Q: What does PBEsol give for La₃YLu₂O₉ (P3m1) (-2% biaxial strain in the (10-10) plane)?
A: The electron band mass is 1.74 m₀.

Task: estimate the PBEsol+D3(BJ) result for alpha-quartz SiO2 (P3221) (remark: doubtful: it includes the strain energy of another functional's geometry).
Answer: energy difference ΔE with respect to the P3121 phase -0.01 meV atom⁻¹

Q: What does r2SCAN give for IrSi (Pm-3m)?
A: The ρ is 13.75 g cm⁻³, the mean nearest-neighbor separation is 2.585 Å, the cell length a is 2.985 Å and the mean Ir-site bond distance (CN = 8) is 2.585 Å.
Measurements on IrSi (Pnma) find a density of 13.1 g/cm³.

Task: estimate the PBEsol result for Li2Nb2SeTe3 (P3m1) (at 4 GPa).
Answer: bulk elastic modulus 79 GPa

Task: estimate the M06-SX result for Sr₂ZnH₆ (P-3m1).
Answer: V/N 11.7 Å³ per atom

Q: What does PBEsol+DMFT give for BaLaFeTaO₆ (Cm) (on the lattice of BaLaFeBiO6)?
A: The calculated E_g is 2.25 eV.

Task: estimate the r2SCAN result for AlB2-type hafnium diboride (P6/mmm) (+1% uniaxial strain along [1-100]).
Answer: V/N 9.9 Å³ per atom
Experiment gives unstrained HfB2 (P6/mmm) a volume of 9.90 Å³/atom (diffraction).

Q: What does PBEsol give for YGe (P6₃/mmc) (started as NiAs type)?
A: The average DOS within approximately ±0.2 eV of the Fermi level is 0.834 states/eV per atom, the average v_F is 4.160 10⁵ m/s and the energy difference ΔE with respect to the Cmcm phase is 383.1 meV atom⁻¹.

Task: estimate the PBEsol result for BaRuCoO6 (P-31m).
Answer: formation enthalpy -1.40 eV atom⁻¹

Task: estimate the PBEsol result for ErTiSi (P4/nmm) (+1.6% biaxial strain in the (110) plane) (remark: doubtful: the cells may be in different spin or electronic states, so their differences needn't come from the stated change).
Answer: average DOS within approximately ±0.2 eV of the Fermi level 2.592 states/eV per atom, spin polarisation in the vicinity of the Fermi level -64.68 % and ΔE vs. the undeformed cell -9.024 meV atom⁻¹

Q: What does SevenNet-l3i5 (machine-learned potential) give for Ti₂AlC MAX phase?
A: The V/N is 14.0 Å³ per atom.

Task: estimate the PBEsol result for Zr2HgAl (Amm2).
Answer: V/N 20.3 Å³ per atom

Task: estimate the PBEsol result for VCrMnGe (F-43m) (-3.6% uniaxial strain along [110], other dimensions held) (remark: doubtful).
Answer: element-resolved orbital moment for the most magnetic element 0.012 Bohr magnetons, ΔE vs. the undeformed cell 19.89 meV atom⁻¹ and uniaxial stress (+ tensile, − compressive) -14.84 GPa

Q: What does PBEsol give for SrBi2O6 (P-31m)?
A: The directional harmonic mean hole mass ⟨1/m_h*⟩⁻¹ is 3.653 m₀.

Task: estimate the r2SCAN+rVV10 result for Co₃PtSe₄S₄ (C2/m).
Answer: average DOS within approximately ±0.4 eV of the Fermi level 0.540 states/eV per atom

Q: What does PBEsol give for Na₃Ca₃Sb₂Bi (P-62m) (on the lattice of Na3Sr3Sb2Bi)?
A: The mean nearest-neighbor separation is 3.249 Å and the mean Ca-site bond distance (CN = 15) is 3.808 Å.

Task: estimate the HSE06 result for Ba₃BiAs₄ (Immm) (remark: doubtful).
Answer: average DOS within approximately ±0.2 eV of the Fermi level 0.212 states/eV per atom

Q: What does PBEsol give for ordered Cs₀.₅K₀.₅CaP (P4mm)?
A: The static dielectric constant is 14.5.

Task: estimate the PET-OMat-S (machine-learned potential) result for ordered PtCoSi₀.₇₅Ge₀.₂₅ (Pm) (remark: without LO-TO splitting).
Answer: highest-frequency Γ mode without LO–TO splitting 383 cm^-1

Q: What does rVV10 give for Fe₂CrCSn (P4/mmm) (-2% biaxial strain in the (001) plane) (remark: doubtful)?
A: The MCA energy (positive for easy-axis anisotropy) is 0.121 meV atom⁻¹, the K_u is 1.651 MJ/m³, the element-resolved orbital moment for the most magnetic element is 0.019 Bohr magnetons, the ΔE vs. the undeformed cell is 10.31 meV atom⁻¹ and the avg. in-plane stress (+ = tension) is -6.919 GPa.

Task: estimate the r2SCAN result for Ag3AsS3 (R3c).
Answer: formation enthalpy -0.17 eV atom⁻¹
Experiment gives it a formation enthalpy of -121.4 kJ/mol (powder, 298 K, EMF with solid electrolyte).

Task: estimate the HSE06 result for D022 NbAl3 (I4/mmm) (+2% biaxial strain in the (110) plane).
Answer: calculated E_g 0.00 eV
Measurements on unstrained NbAl3 (tI8 (Al3Ti type), I4/mmm) find a band gap of 0 eV (a metal, no gap).

Task: estimate the PBEsol+DMFT result for LuMn₂Al₅ (I4/mmm).
Answer: largest paramagnetic-state d-shell local moment at long times 2.633 Bohr magnetons and maximum equal-time d-shell moment 3.023 Bohr magnetons

Q: What does r2SCAN give for Zr₃TiO (Pm-3m)?
A: The V/N is 18.0 Å³ per atom.